DFT (LDA) run on Al3P2As (#156) finished: lowest optical phonon at the zone centre (negative if imaginary) = 75.66 cm⁻¹, mean electronic relative permittivity = 8.689
DFT (r2SCAN) run on ordered Sn0.5Ge0.25Si0.25O2 (#12) finished: density = 6.295 g/cm³, mean distance to the nearest neighbour = 1.870 Å, lattice constant a = 9.010 Å, lattice constant b = 5.988 Å, lattice constant c = 10.12 Å, β of the conventional cell = 115.7 °
PBE+D3(BJ) run on ordered ZrNCl0.5Br0.5 (#25), biaxial ε_∥ = +1.6%, (001) plane finished: volume = 20.8 Å³ per atom
DFT (PBE) run on Ti2CaPbO6 (#123) finished: density = 6.037 g/cm³, mean distance to the nearest neighbour = 2.110 Å, lattice constant a = 3.921 Å, lattice constant c = 7.855 Å, mean distance from the Pb site to its 12 nearest neighbours = 2.817 Å
DFT (r2SCAN) run on argutite (germanium oxide) finished: density = 6.197 g/cm³, mean distance to the nearest neighbour = 1.881 Å, lattice constant a = 4.414 Å, lattice constant c = 2.878 Å, shortest distance from Ge to another atom = 1.881 Å [observed: density = 6.24 g/cm³ (tetragonal), a = 4.395, c = 2.859 Å (rutile)]
PET-OMAD-S (machine-learned potential) run on stishovite (silicon dioxide) (#136), under an applied pressure of 4 GPa finished: volume = 7.8 Å³ per atom [observed: SiO2 (P42/mnm) at ambient pressure: volume = 7.77 Å³/atom (diffraction)]
DFT (PBEsol) run on ordered Ta0.5Nb0.5C (#166), -2.25% uniaxial deformation along [1-100] finished: mean transverse strain = 0.580 %
DFT (PBEsol) run on Al3Ta3C5 (#194), under an applied pressure of 15 GPa finished: density of states within about 0.4 eV of the Fermi level = 0.236 states/eV per atom